Simulation summary

Q: What does r²SCAN give for orthorhombic Ta4VMo (Amm2)?
A: The density is 14.28 g/cm³, the mean distance to the nearest neighbour is 2.725 Å, the lattice constant a is 4.600 Å, the lattice constant b is 3.226 Å, the lattice constant c is 13.65 Å and the mean distance from the V site to its 8 nearest neighbours is 2.766 Å.

Task: estimate the PBEsol+SOC result for orthorhombic HfZr2NbS8 (C222).
Answer: density of states within about 0.4 eV of the Fermi level 0.373 states/eV per atom

Q: What does PBEsol give for triclinic Cu2Ga2SSe3 (P1)?
A: The formation energy is -0.49 eV/atom.

Task: estimate the HSE06 result for monoclinic AlAsO4 (P2_1).
Answer: calculated band gap 3.35 eV

Task: estimate the r²SCAN result for tetragonal Ni4Al (I4/m).
Answer: calculated band gap 0.00 eV

Q: What does PBEsol give for monoclinic RbCo3O6 (C2/m) (-1% isotropic strain within the (010) plane)?
A: The volume is 13.1 Å³/atom.

Task: estimate the optB88-vdW result for cubic PbO (F-43m).
Answer: volume 23.0 Å³/atom
When PbO (P4/nmm) is measured, the volume is 19.65 Å³/atom (30 K, diffraction).

Task: estimate the HSE06 result for Mn4FeAl5 (P4/mmm).
Answer: density of states within about 0.2 eV of the Fermi level 0.340 states/eV per atom, spin polarisation near the Fermi level -32.13 % and largest spin moment on one atom 3.492 μB

Q: What does PBEsol give for tetragonal ZrO2 (+0.75% [100]/[001] shear strain)?
A: The energy relative to the unstrained cell is 0.061 meV/atom and the shear stress is 0.248 GPa.

Task: estimate the r²SCAN+D3(BJ) result for hexagonal Kr (P6_3/mmc).
Answer: volume 46.3 Å³/atom

Q: What does optB88-vdW give for Zr2Rh2GaAl (P-6m2)?
A: The density of states within about 0.2 eV of the Fermi level is 0.639 states/eV per atom.

Q: What does HSE06 give for NaLi2AcBi2 (P-3m1)?
A: The volume is 27.1 Å³/atom.

Q: What does WC give for trigonal PbSb2O6 (P-31m) (pressure: 2.5 GPa)?
A: The calculated band gap is 1.66 eV.
In the lab, PbSb2O6 (P-31m) at ambient pressure shows a band gap of 3.54 eV (powder, UV-vis diffuse reflectance).

Q: What does PBEsol give for hexagonal La3IrNi2Pb3 (P-62m) (-2.25% isotropic strain within the (0001) plane)?
A: The density of states within about 0.2 eV of the Fermi level is 0.520 states/eV per atom, the energy relative to the unstrained cell is 9.488 meV/atom and the mean in-plane stress, positive in tension is -2.989 GPa.

Q: What does PET-MAD-S 1.6 (machine-learned potential) give for orthorhombic Zr3GeP (Cmcm) (remark: doubtful: it relaxed to a cell whose proportions differ from the given one's by over 8%)?
A: The lowest optical phonon at the zone centre (negative if imaginary) is 95.44 cm⁻¹.

Q: What does HSE06 give for monoclinic SrCaSnPbTe4 (P2/m) (+3% axial strain in the [010] direction)?
A: The calculated smallest direct gap is 1.675 eV, the hole mass (harmonic mean over directions) is 0.320 m_e, the energy relative to the unstrained cell is 4.086 meV/atom and the uniaxial stress, positive in tension is 1.341 GPa.

Task: estimate the PBEsol result for Sc2MnCo3 (Cmmm).
Answer: calculated band gap 0.00 eV

Task: estimate the WC result for cubic La2Ni2O7 (Fd-3m) (remark: doubtful: it includes the strain energy of another functional's geometry).
Answer: formation energy -1.90 eV/atom

Task: estimate the PBEsol result for Cr2B (I4/mcm).
Answer: volume 9.1 Å³/atom
As measured, it has a volume of 9.67 Å³/atom (diffraction).

Task: estimate the HSE06 result for Mg2Pt10As3P (C2) (remark: doubtful: it relaxed to a cell whose proportions differ from the given one's by over 8%).
Answer: calculated band gap 0.00 eV

Task: estimate the r²SCAN result for B1 GaN.
Answer: calculated band gap 1.16 eV
Experimentally, GaN (adamantine) has a band gap of 3.4 eV (300 K).

Task: estimate the HSE06 result for hexagonal Sr2PtCu (P6_3/mmc) (-1.5% isotropic strain within the (0001) plane).
Answer: density of states within about 0.2 eV of the Fermi level 0.662 states/eV per atom, energy relative to the unstrained cell 3.353 meV/atom and mean in-plane stress, positive in tension -1.207 GPa

Task: estimate the MACE-MPA-0 (machine-learned potential) result for trigonal Fe3Co2Ni (P-3m1).
Answer: volume 11.7 Å³/atom

Q: What does HSE06 give for rhombohedral RbPbCl3 (R-3)?
A: The lattice constant a is 7.755 Å, the lattice constant c is 21.43 Å, the density is 3.561 g/cm³, the mean distance to the nearest neighbour is 2.927 Å, the shortest distance from Rb to its first shell of neighbours is 3.262 Å and the longest distance from Rb to its first shell of neighbours is 3.387 Å.

Task: estimate the SOGGA result for orthorhombic TaMo5W3 (Imm2).
Answer: density of states within about 0.2 eV of the Fermi level 0.450 states/eV per atom

Task: estimate the r²SCAN result for rhombohedral Fe2PtMn3Ni2 (R3m) (remark: doubtful).
Answer: formation energy 0.00 eV/atom

Q: What does AM05 give for trigonal Ti3Si5C8 (P3m1) (remark: doubtful: it includes the strain energy of another functional's geometry)?
A: The formation energy is -0.10 eV/atom.

Task: estimate the HSE12 result for monoclinic Sr2Ba2Mg2P2BiSb (Cm).
Answer: calculated band gap 1.24 eV

Q: What does PET-OMat-S (machine-learned potential) give for tetragonal CaPt2Au4 (I4/mmm) (+1.2% axial strain in the [110] direction)?
A: The energy relative to the unstrained cell is 1.307 meV/atom and the uniaxial stress, positive in tension is 1.811 GPa.

Q: What does MACE-MPA-0 (machine-learned potential) give for Ga3Sb2 (R-3m)?
A: The formation energy is 0.03 eV/atom.

Q: What does MACE-MPA-0 (machine-learned potential) give for Ni4Ga3Ge (R3)?
A: The lowest optical phonon at the zone centre (negative if imaginary) is 108.5 cm⁻¹.

Task: estimate the r²SCAN result for tetragonal LaYLu2O6 (P4/mmm).
Answer: density 7.532 g/cm³, mean distance to the nearest neighbour 2.268 Å, lattice constant a 4.204 Å, lattice constant c 8.405 Å and mean distance from the Lu site to its 6 nearest neighbours 2.102 Å